[r2SCAN meta-GGA] B2 YAg: bulk modulus K = 72 GPa [expt.: bulk modulus 70.1 GPa (single crystal, from measured single-crystal elastic constants)]
[r2SCAN meta-GGA] Rh2VSn [I4/mmm]: main component V_zz of the EFG tensor at Rh = 3.19 ×10²¹ V/m², (V_xx − V_yy)/V_zz at the Rh site = 0.03, main component V_zz of the EFG tensor at V = -0.52 ×10²¹ V/m², (V_xx − V_yy)/V_zz at the V site = 0.00, unsigned quadrupole coupling constant (QCC) of V = 0.652 MHz, highest V NQR frequency = 0.140 MHz